We ran PBEsol on Mn2Fe2HfZrSi4 in C222 (+5.4% shear strain between [010] and [001]) (remark: without LO-TO splitting) and found that its highest phonon wavenumber at q = 0 (without LO–TO splitting) is 513 cm-1.
We ran PET-OMat-S (machine-learned potential) on Y3HfCu2 in P4/mmm (remark: without LO-TO splitting) and found that its highest phonon wavenumber at q = 0 (without LO–TO splitting) is 146 cm-1.
We ran PBEsol on Cd₂Zn₅Se₇ in R3m (remark: without LO-TO splitting) and found that its highest phonon wavenumber at q = 0 (without LO–TO splitting) is 238 cm-1.
We ran PBEsol on RbPBr6 in C2/m (-1.5% biaxial strain in the (001) plane) (remark: without LO-TO splitting) and found that its highest phonon wavenumber at q = 0 (without LO–TO splitting) is 358 cm-1.
We ran r2SCAN+D3(BJ) on ZrSe₅ in Cmcm (-0.8% uniaxial strain parallel to [001]) (remark: without LO-TO splitting) and found that its highest phonon wavenumber at q = 0 (without LO–TO splitting) is 308 cm-1.
We ran PBEsol on Ta₄CN in C2/m (remark: without LO-TO splitting) and found that its highest phonon wavenumber at q = 0 (without LO–TO splitting) is 681 cm-1.
When CsSbSTe in R3m is calculated with PBEsol0+SOC (remark: without LO-TO splitting), the highest phonon wavenumber at q = 0 (without LO–TO splitting) is 220 cm-1.
We ran PBEsol on Ag₂ScBO₄ in I-4 ([100]–[001] shear strain: +3.6%) (remark: without LO-TO splitting) and found that its highest phonon wavenumber at q = 0 (without LO–TO splitting) is 846 cm-1.
In experiments on TaS2 (2H, P63/mmc), the highest zone-centre phonon is 404 cm⁻¹ (single crystal, 300 K, Raman spectroscopy). When 1T-TaS2 in P-3m1 is calculated with rVV10 (remark: without LO-TO splitting), the highest phonon wavenumber at q = 0 (without LO–TO splitting) is 361 cm-1.
We ran r2SCAN+D3(BJ)-ATM on YInS3 in Pnma (remark: without LO-TO splitting) and found that its highest phonon wavenumber at q = 0 (without LO–TO splitting) is 336 cm-1.
When WAlO₄ in C2/m (ε_biax = -1% in the (001) plane) is calculated with r²SCAN (remark: without LO-TO splitting), the highest phonon wavenumber at q = 0 (without LO–TO splitting) is 904 cm-1.
We ran MACE-MPA-0 (machine-learned potential) on Ag₂AuCu in P4/mmm (remark: without LO-TO splitting) and found that its highest phonon wavenumber at q = 0 (without LO–TO splitting) is 173 cm-1.
We ran vdW-DF2 on NaLiMgTe₂ in P3m1 (remark: without LO-TO splitting) and found that its highest phonon wavenumber at q = 0 (without LO–TO splitting) is 303 cm-1.
When KCdYF₆ in P312 is calculated with HSE06 (remark: without LO-TO splitting), the highest phonon wavenumber at q = 0 (without LO–TO splitting) is 448 cm-1.
We ran PBEsol on In₃PAsBi in Imm2 (remark: without LO-TO splitting) and found that its highest phonon wavenumber at q = 0 (without LO–TO splitting) is 277 cm-1.
When Rb₃KI₄ in Cmmm is calculated with PBEsol (remark: without LO-TO splitting), the highest phonon wavenumber at q = 0 (without LO–TO splitting) is 103 cm-1.
We ran PBEsol on InAl₂PAs₂ in Imm2 (1 GPa) (remark: without LO-TO splitting) and found that its highest phonon wavenumber at q = 0 (without LO–TO splitting) is 433 cm-1.
We ran PBEsol on Rb₃Li₂I₅ in Immm (remark: without LO-TO splitting) and found that its highest phonon wavenumber at q = 0 (without LO–TO splitting) is 307 cm-1.
We ran LDA on SnSi₅ in P2/m (remark: without LO-TO splitting) and found that its highest phonon wavenumber at q = 0 (without LO–TO splitting) is 495 cm-1.
When α-oxygen (4.5 GPa) is calculated with HSE06+D3(BJ) (remark: without LO-TO splitting), the highest phonon wavenumber at q = 0 (without LO–TO splitting) is 1748 cm-1.
When ZnGa₂SiAs₄ in I-42m (ε_biax = -1% in the (100) plane) is calculated with HSE06 (remark: without LO-TO splitting), the highest phonon wavenumber at q = 0 (without LO–TO splitting) is 400 cm-1.
We ran PET-OMAD-S (machine-learned potential) on L21 Rh₂CuSn (remark: without LO-TO splitting) and found that its highest phonon wavenumber at q = 0 (without LO–TO splitting) is 206 cm-1.
We ran PBEsol on Mg2PtSn in P63/mmc (remark: without LO-TO splitting) and found that its highest phonon wavenumber at q = 0 (without LO–TO splitting) is 303 cm-1.
Experiment gives ZrO2 (P21/c) a highest zone-centre phonon of 757 cm⁻¹ (monoclinic, highest Raman-active mode, Raman spectroscopy). When monoclinic zirconium dioxide in P2₁/c is calculated with r²SCAN (remark: without LO-TO splitting), the highest phonon wavenumber at q = 0 (without LO–TO splitting) is 749 cm-1.
We ran r²SCAN on RbAuF₆ in R-3m (lattice parameters set to CsAuF₆ values) (remark: without LO-TO splitting) and found that its highest phonon wavenumber at q = 0 (without LO–TO splitting) is 620 cm-1.
When Li₂BaSrSb₂ in P-3m1 is calculated with AM05 (remark: without LO-TO splitting), the highest phonon wavenumber at q = 0 (without LO–TO splitting) is 348 cm-1.
When YCoAl₂ in Cmcm (+1% uniaxial strain parallel to [100]) is calculated with r²SCAN (remark: without LO-TO splitting), the highest phonon wavenumber at q = 0 (without LO–TO splitting) is 358 cm-1.
We ran r²SCAN on CsAu₂Cl₂I in P2₁/m (remark: without LO-TO splitting) and found that its highest phonon wavenumber at q = 0 (without LO–TO splitting) is 220 cm-1.
We ran PBEsol on Fr₂CdH₄ in I4/mmm ([001]–[110] shear strain: +3.6%) (remark: without LO-TO splitting) and found that its highest phonon wavenumber at q = 0 (without LO–TO splitting) is 1086 cm-1.
We ran HSE06 on L12 ZrPt3 in Pm-3m (remark: without LO-TO splitting) and found that its highest phonon wavenumber at q = 0 (without LO–TO splitting) is 172 cm-1.
We ran PET-OMat-S (machine-learned potential) on SrZn₂GeSi in I4mm (remark: without LO-TO splitting) and found that its highest phonon wavenumber at q = 0 (without LO–TO splitting) is 311 cm-1.
We ran HSE06 on BaAgGa₃ in I4mm (ε_biax = +1.6% in the (001) plane) (remark: without LO-TO splitting) and found that its highest phonon wavenumber at q = 0 (without LO–TO splitting) is 169 cm-1.